Computed values

Q: What does DFT (PBEsol) give for Pb₃GeO₆ (space group R3̄) (remark: without LO-TO splitting)?
A: The highest-frequency Γ mode without LO–TO splitting is 636 cm-1.

Q: What does DFT (PBEsol) give for GaNbO₄ (space group I4̄)?
A: The cell volume per atom is 25.0 Å^3/atom.
As measured, GaNbO4 (C2) has a volume of 12.59 Å³/atom (diffraction).

Q: What does HSE06 hybrid DFT give for BiSbS2O6F2 (space group Pm)?
A: The harmonic average of the effective mass of holes over crystal directions is 1.950 mₑ and the largest normal-mode wavenumber at the simulation cell's Brillouin-zone center is 1048 cm-1.

Q: What does r2SCAN meta-GGA give for CaLa₂SnO₆ (space group R3)?
A: The cell volume per atom is 14.5 Å^3/atom.

Q: What does rev-vdW-DF2 give for Cs₂AgBiCl₆ double perovskite (ε_biax = -2.4% in the (001) plane)?
A: The cell volume per atom is 30.9 Å^3/atom.
Experimentally, unstrained Cs2AgBiCl6 (Fm-3m) has a volume of 31.43 Å³/atom (293 K, diffraction).

Task: estimate the DSH result for Au₃VSe₄ (space group P4̄3m).
Answer: computed Eg (direct) 1.862 eV

Q: What does HSE06 hybrid DFT give for Si₂Te₅ (space group C2/m)?
A: The density of electronic states g(E) within roughly 0.2 eV on either side of the Fermi level is 0.186 states/eV per atom.

Q: What does r2SCAN+D4 give for K3NaCl4 (space group Cmmm)?
A: The formation energy from the elements is -2.21 eV per atom.

Q: What does r2SCAN meta-GGA give for ScCo2Si2 (space group I4/mmm)?
A: The density of electronic states g(E) within roughly 0.2 eV on either side of the Fermi level is 0.419 states/eV per atom, the Drude ħω_p (rms average over x, y and z) is 4.156 eV, the Drude plasma frequency for light polarized in the basal plane is 3.554 eV, the c-axis Drude plasma frequency is 5.152 eV, the direction-averaged ρλ is 14.37 10⁻¹⁶ Ω m² and the ab-plane ρ × λ is 17.67 10⁻¹⁶ Ω m².

Q: What does r2SCAN meta-GGA give for Rb₂CaCl₂I₂ (space group I4/mmm) (at a pressure of 1.5 GPa)?
A: The cell volume per atom is 35.7 Å^3/atom.

Q: What does r2SCAN+SOC give for NaLaRuH₆ (space group F4̄3m)?
A: The electron effective mass is 0.76 mₑ.

Q: What does DFT (PBEsol) give for In2Ga3NAs4 (space group R3m) (+1% biaxial strain in the (0001) plane) (remark: without LO-TO splitting)?
A: The highest-frequency Γ mode without LO–TO splitting is 564 cm-1.

Q: What does vdW-DF3-opt1 give for Heusler NbRu₂Al?
A: The frequency of the lowest Γ-point optical mode (negative values denote imaginary frequencies) is 199.1 cm-1.

Q: What does HSE12s give for W₄NiGaC₂ (space group P6̄m2) (constrained to the V₄NiGaC₂ lattice)?
A: The computed bandgap energy is 0.00 eV.

Q: What does DFT (PBEsol) give for ordered In₀.₅Ga₀.₅Se (space group R3m)?
A: The ΘD (elastic) is 228.1 K.

Q: What does DFT (PBEsol) give for Nb₂Ni (space group I4/mcm) (ε_biax = +0.8% in the (100) plane)?
A: The computed bandgap energy is 0.00 eV.